Calculated properties

theta-CuAl2 (I4/mcm), (101) slab, thickness t = 5.7 Å
functional: PBE
mean distance to the nearest neighbour: 2.491 Å
distance between the film's outermost nuclei: 4.265 Å
shortest distance between two atoms: 2.432 Å

hexagonal boron arsenide (P63/mmc), 2D form, thickness of 2 layers
functional: LDA
remark: doubtful: the reference from which the result counts may be unsound
cleavage energy: 0.15 J/m2

trigonal NaYOS (P3m1), (11-20) slab, thickness t = 8.5 Å
functional: HSE06@PBE
calculated smallest direct gap: 4.090 eV

hexagonal YC6 (P63/mmc), neutral native C interstitial (C_i), carbon-rich, 42 atoms/cell
functional: vdW-DF
remark: doubtful: it includes the strain energy of another functional's geometry
formation energy: 1.98 eV

rhombohedral Al5GaN6 (R3), neutral antisite Ga on the Al sublattice (Ga_Al) (site 3 of 3), 48-atom supercell, referenced to the pure elements
functional: PBE
formation energy: 1.94 eV

rhombohedral BiTlSeTe (R3m), (11-20) slab, thickness t = 8.7 Å
functional: LDA
remark: doubtful: it includes the strain energy of another functional's geometry
surface energy: 0.42 J/m2

monoclinic ZrO2 (P21/c), neutral Zr vacancy, 24-atom cell, O-rich
functional: PBEsol
remark: doubtful
formation energy: 6.04 eV

HfNbCP (P4/mmm)
functional: PBEsol
volume: 14.1 Å³/atom

cubic AgCu3Br4 (P-43m)
functional: GFN1-xTB (tight binding)
bulk modulus: 48 GPa

monoclinic W2VNbS7Se (Pm)
functional: optB88-vdW
energy of mixing from Nb2W2S7Se and V2W2S7Se in the Pm structure: 9.195 meV/atom

β-germanium nitride (P63/m), (0001) slab, thickness t = 7.7 Å
functional: PBE
electron affinity: 5.05 eV

orthorhombic ZnHgSSe (Pmm2), substitutional P impurity at the Se site (P_Se), site fraction 1/8
functional: PBEsol
substitution energy: 1.43 eV

trigonal Bi2SnSb2Te7 (P-3m1), neutral antisite Sn on the Bi sublattice (Sn_Bi), 36-atom supercell, referenced to the pure elements
functional: r²SCAN+rVV10
remark: doubtful: it includes the strain energy of another functional's geometry
formation energy: 0.10 eV

rock-salt strontium sulfide (Fm-3m)
functional: r2SCAN
volume: 27.6 Å³/atom
expt.: volume = 27.26 Å³/atom (diffraction)

monoclinic NiPdGe2 (P21/m), (010) slab, thickness t = 5.3 Å
functional: PET-OMat-S (machine-learned potential)
surface energy: 1.09 J/m2

cubic indium antimonide (Pa-3), (001) slab, thickness t = 4.0 Å
functional: PBEsol
electron affinity: 3.78 eV
expt.: InSb (F-43m): electron affinity = 4.59 eV